Compound  Symmetry  System  Method  Remark  Result  lab value
BaSWO$_6$  P3, No. 143  -  PET-OMAD-S+D3(BJ) (machine-learned potential)  -  elastic constant C44 30.26 GPa; Poisson's ratio (Hill average) 0.321; longitudinal speed of sound in a polycrystal 3.734 km/s; transverse speed of sound in a polycrystal 1.917 km/s; elastic Debye temperature 259.7 K  -
Ba2Au2Sn  Immm  -  r²SCAN+SOC  -  energy of formation -0.79 eV/atom  -
TaRh  Pmma, No. 51  -  PBEsol  -  volume 15.5 Å³/atom  -
Ba$_2$ZrTaO$_6$  Fm$\bar{3}$m, No. 225  on the lattice of Ba2TiTaO6  r2SCAN  -  phonon-limited resistivity at 300 K 12.2 μΩ cm  -
Au$_7$Sn  Fm$\bar{3}$m, No. 225  on the lattice of Pt7Sn  WC  -  density of states within about 0.2 eV of the Fermi level 0.293 states/eV per atom  -
Ti$_2$AgAl$_3$  P3m1, No. 156  -  r2SCAN  -  lowest optical phonon at the zone centre (negative if imaginary) 56.75 cm⁻¹  -
Al$_5$PAs$_3$Sb  R3m, No. 160  -  PET-OMat-S+D3(BJ) (machine-learned potential)  -  lowest optical phonon at the zone centre (negative if imaginary) 41.61 cm⁻¹  -
geikielite (MgTiO$_3$)  R$\bar{3}$, No. 148  -  PET-OMat-S (machine-learned potential)  -  volume 10.5 Å³/atom  volume = 10.25 Å³/atom (diffraction)
Ba2La4SO7  R3m  +4.5% biaxial strain in the (0001) plane  PET-OMAD-S+D3(BJ) (machine-learned potential)  -  lowest optical phonon at the zone centre (negative if imaginary) -39.06 cm⁻¹  -
Ta$_2$MnFeRu$_4$  I4/mmm, No. 139  -  GAM  -  energy of formation -0.28 eV/atom  -
rhombohedral ScK$_2$RbCl$_6$  #148  +1% uniaxial strain along [11-20]  r2SCAN  -  lowest optical phonon at the zone centre (negative if imaginary) 58.80 cm⁻¹; mean electronic relative permittivity 2.442; long-wavelength refractive index (mean over directions) 1.563  -
MgYAu2Zn2  P-3m1  -  PBEsol  -  density of states within about 0.2 eV of the Fermi level 0.452 states/eV per atom; shear modulus (Hill average) 34.98 GPa; Young's modulus (Hill average) 93.35 GPa; elastic constant C11 177.9 GPa; elastic constant C12 95.41 GPa; elastic constant C13 56.91 GPa  -
D019 Mn$_3$Ge  -  -2.25% uniaxial strain along [0001]  OFR2  -  density of states within about 0.2 eV of the Fermi level 0.641 states/eV per atom; spin polarisation near the Fermi level -22.76 %; largest spin moment on one atom 3.156 μB  unstrained Mn3Ge (hexagonal, breathing kagome, P63/mmc): ordered moment = 2.2 μB (for Mn, 10 K, polarized neutron diffraction)
MgCd$_3$S$_3$Se  P3m1, No. 156  -  HSE03  -  volume 25.7 Å³/atom  -
MgZn$_4$O$_5$  I$\bar{4}$m2, No. 119  -  r2SCAN  -  lattice constant a 3.228 Å; lattice constant c 22.65 Å; density 5.149 g/cm³; mean distance to the nearest neighbour 1.970 Å  -
YScZn$_6$  P4/mmm, No. 123  -  optB88-vdW  -  density of states within about 0.2 eV of the Fermi level 0.328 states/eV per atom  -
TaV2SiC4  P3m1  -  HSE06  -  elastic constant C33 369.5 GPa; elastic constant C44 69.40 GPa; Poisson's ratio (Hill average) 0.320; longitudinal speed of sound in a polycrystal 7.328 km/s; transverse speed of sound in a polycrystal 3.768 km/s; elastic Debye temperature 555.0 K  -
TiSe$_2$  R$\bar{3}$m, No. 166  -  r²SCAN+rVV10  -  density of states within about 0.2 eV of the Fermi level 0.228 states/eV per atom; mean Fermi velocity 3.542 10⁵ m/s  -
CuGa3P2Se2  P-4m2  -  r2SCAN  -  elastic constant C13 58.47 GPa; elastic constant C33 115.0 GPa; elastic constant C44 51.31 GPa; Poisson's ratio (Hill average) 0.274; longitudinal speed of sound in a polycrystal 5.269 km/s; transverse speed of sound in a polycrystal 2.942 km/s  -
Mn$_2$RuAl$_3$  P4/mmm, No. 123  -  LDA  -  density of states within about 0.2 eV of the Fermi level 0.842 states/eV per atom; spin polarisation near the Fermi level -65.59 %; largest spin moment on one atom 1.915 μB  -
Cs$_2$MgPbSe$_4$  I$\bar{4}$2m, No. 121  -  HSE06  -  calculated band gap 2.10 eV  -
Y$_2$PtAu  P4/mmm, No. 123  -  HSE06  -  energy of formation -1.12 eV/atom  -
RhIr$_2$Al$_3$  P4/mmm, No. 123  -  r2SCAN  -  density 11.80 g/cm³; mean distance to the nearest neighbour 2.583 Å; lattice constant a 2.988 Å; lattice constant c 8.961 Å; mean distance from the Ir site to its 8 nearest neighbours 2.594 Å  -
Zn3STe2  P-3m1  -  PBEsol  -  bulk modulus 73 GPa  -
Fe6ZnSi  P4/mmm  on the lattice of Fe6SnSi  PBEsol  -  lowest optical phonon at the zone centre (negative if imaginary) 103.7 cm⁻¹  -
Cd$_2$HgSSe$_2$  P3m1, No. 156  -  r2SCAN  -  lowest optical phonon at the zone centre (negative if imaginary) 23.11 cm⁻¹  -
KLiBe$_2$As$_2$  P$\bar{3}$m1, No. 164  -  r2SCAN  -  volume 18.8 Å³/atom  -
MgCdSe2  P4/mmm  -  PBEsol  -  density of states within about 0.2 eV of the Fermi level 0.160 states/eV per atom; mean Fermi velocity 3.373 10⁵ m/s  -
Cs$_3$RbSe$_2$  P$\bar{4}$m2, No. 115  -  r2SCAN  -  density 3.657 g/cm³; mean distance to the nearest neighbour 3.608 Å; lattice constant a 5.908 Å; lattice constant c 8.353 Å; mean distance from the Se site to its 8 nearest neighbours 3.618 Å  -
chalcopyrite CdSiP$_2$  -  -  PBEsol  -  energy of formation -0.21 eV/atom  formation enthalpy = -108.8 kJ/mol, or -0.2819 eV/atom
Ti$_2$N  Cmcm, No. 63  -  r2SCAN  -  electron-phonon coupling constant λ 0.262; electrons' mean free path at 300 K 8.786 nm  -
Sc2InAlN4  P3m1  -  r2SCAN  without LO-TO splitting  top optical phonon 756 cm-1  -